First-principles data

According to GGA-PBEsol, a (100)-oriented slab of TiPt3 (approx. thickness 8 Å, Ni instead of the outermost Pt) has a work function Φ of 4.16 eV.
At the M06-SX level, La_Ti in TiN (titanium nitride) (substitution level 1/27) shows an electronic DOS in a window of about ±0.4 eV centered on the Fermi energy of 0.255 states/eV per atom.
At the HSE level, V_Mg^× in MgY4Ga3 (P4/mmm) (supercell of 32 atoms) shows an electronic DOS in a window of about ±0.4 eV centered on the Fermi energy of 0.459 states/eV per atom.
According to MACE-MPA-0 (machine-learned potential), Ge_P (site 3 of 3) in In4P2AsSb (Pmm2) (substitution level 1/8) has a substitutional energy of 0.67 eV.
At the HSE12s level, Pb substituting for Si in Ti5Si2Bi (Fmmm) (1 in 8) (remark: doubtful: the cell isn't fully relaxed) shows an electronic DOS in a window of about ±0.4 eV centered on the Fermi energy of 0.693 states/eV per atom.
In experiments on undoped Hf3N4 (I-43d), the band gap is 2.05 eV (soft X-ray absorption and emission spectroscopy). At the GGA-PBEsol level, Mo_Hf in cubic hafnium(IV) nitride (I-43d) (substitution level 1/12) shows a calculated largest energy gap near the Fermi level of 0.548 eV and a calculated E_gap (HOMO-LUMO) of 0.000 eV.
At the GGA-PBEsol level, Sn_Al (4-fold site) in La2ScPt4Al3 (C222) (substitution level 1/9) shows an electronic DOS in a window of about ±0.4 eV centered on the Fermi energy of 0.720 states/eV per atom.
According to HSE, a (010)-oriented slab of Ca2MnO4 (dicalcium manganate) (approximately 14 Å thick, indexed in the ordered unit cell, with Pb on the outermost Ca sites) has an E_vac − E_CBM of 3.52 eV.
At the HSE level, Zr_Nb (4-fold site) in Nb3S (C2) (substitution level 1/24) shows a substitutional energy of -0.36 eV.
At the rVV10 level, In2PbF4 (I4/mmm) shows a calculated min. direct gap of 2.223 eV.
According to r²SCAN+D3(BJ), RbScTe2 (P63/mmc) has a V/N of 33.5 Å³/atom.
At the TPSSh level, Cl_O (site 3 of 4) in Ag2CuAsO4 (P1) (substitution level 1/16) shows a calculated E_gap (HOMO-LUMO) of 0.637 eV, a total spin magnetic moment of the cell of 1 μB and a maximum site-projected spin moment of 0.678 μB.
At the HSE level, Ag_Ni (site 6 of 7) in Co6Ni7Cu (P3m1) (with 14.3% silver) (remark: doubtful: the cell isn't fully relaxed) shows an electronic DOS in a window of about ±0.4 eV centered on the Fermi energy of 0.354 states/eV per atom, a near-EF spin polarization of -35.97 %, a total spin magnetic moment of the cell of 17.36 μB and a maximum site-projected spin moment of 2.171 μB.
According to GGA-PBEsol, Vac_Si^× in V4C2Si (Cmcm) (supercell of 42 atoms) has an electronic DOS in a window of about ±0.4 eV centered on the Fermi energy of 0.614 states/eV per atom.
At the GGA-PBEsol level, In5Sn(10-10) surface (R32) (t_film = 8.2 Å) shows a γ_surf of 0.46 J m-2.
At the vdW-DF2 level, LiUO3 (R3c) shows a maximum site-projected spin moment of 1.046 μB.
When MnGe0.6 (alloy, P63/mcm) is measured, the saturation moment per atom is 1.762 μB (2 K, magnetization isotherm). At the TM level, Mn5Ge3 (Im-3m) shows a magnetization M of 0.63 μB per atom.
According to GGA-PBEsol, La_i^× in LaRu2GeP (I4mm) (supercell of 25 atoms) has an electronic DOS in a window of about ±0.4 eV centered on the Fermi energy of 0.412 states/eV per atom.
At the PET-MAD-S 1.6 (machine-learned potential) level, Ag2SbS3(100) surface (Imm2) (t_film = 9.2 Å) (remark: doubtful: the cells may differ in a second way, such as a distortion that only some of them made, so their differences needn't come from the stated change) shows a γ_surf of 0.23 J m-2.
At the r²SCAN+D3(BJ) level, a free-standing 2D crystal of ordered SnS1.5Se0.5 (P-1) (number of layers: 1) shows an energy of cleavage of 0.27 J m-2.
At the LDA level, a free-standing 2D crystal of TaSnSSe3 (Pm) (thickness of 2 layers) (remark: doubtful) shows a work function Φ of 5.47 eV.
At the r²SCAN level, Mo substituting for Ta (site 1 of 3) in a sheet of Ta5S8 (1 in 10) shows a length of lattice vector a of 3.269 angstrom, a unit-cell parameter b of 5.786 angstrom, a thickness between the outermost atoms of 9.475 angstrom, a ⟨d⟩ from the doped site to its 6 NNs of 2.468 angstrom and a relative change in area per atom of 0.170 %.
At the r²SCAN level, LaY2Ga3N6 (C2) shows an enthalpy of formation of -1.16 eV/atom.
At the HSE level, the (11-20) surface of Pb4SnSSe4 (R3m) (6.4 Å film) shows a calculated energy band gap of 1.00 eV.